Simulation summary

[HSE06] ordered In0.5Ga0.5N [No. 156]: computed largest energy gap near the Fermi level = 1.373 eV, computed occupied-unoccupied gap = 1.373 eV [experimental value: In0.5Ga0.5N (alloy, wurtzite, P63mc): band gap = 1.75 eV (film, 295 K, optical absorption)]
[PBEsol] CaSO4 [No. 216], (110) slab, 9.0 Å film: ionization potential = 6.65 eV
[PBEsol] M'-YTaO4 [No. 13], V(Ta)^×, 24-atom cell: net spin magnetic moment per cell = 5 Bohr magnetons, largest local magnetic moment (spin contribution) = 0.647 Bohr magnetons
[PBEsol] Ag2Se [No. 19], Te(Se), 1 in 8: a = 4.489 Å, unit cell dimension b = 6.948 Å, c = 7.483 Å, avg. dopant–NN distance (6 neighbors) = 2.799 Å, relative change in mean atomic volume = 2.071 %
[PBE0] HfZr2TiO8 [P-1]: computed band gap = 4.89 eV
[PBE] ordered Si0.5Sn0.5 [No. 186], (10-10) slab, 3.7 Å film, hydrogen-capped: computed min. direct gap = 1.473 eV
[PW91] ordered In0.5Ga0.5Bi [No. 166], (11-20) slab, 8.5 Å film (remark: doubtful: it includes the strain energy of another functional's geometry): surface energy = 0.32 J/m²
[LDA] Si2CGe [P3m1], (11-20) surface, 5.1 Å film: average nearest-neighbor distance = 2.045 Å, extent of the slab's atomic coordinates along the surface normal = 4.621 Å, smallest interatomic separation = 1.781 Å